Computed values

Q: What does DFT (LDA) give for orthorhombic InS (space group Pnnm)?
A: The mean atomic volume is 22.0 A^3/atom.
When it is measured, the volume is 23.29 Å³/atom (diffraction).

Task: estimate the DFT (LDA) result for manganese(II) telluride (space group P63/mmc) (+1% biaxial strain in the (11-20) plane).
Answer: mean atomic volume 21.8 A^3/atom
Experiment gives unstrained MnTe (Fm-3m) a volume of 26.73 Å³/atom (diffraction).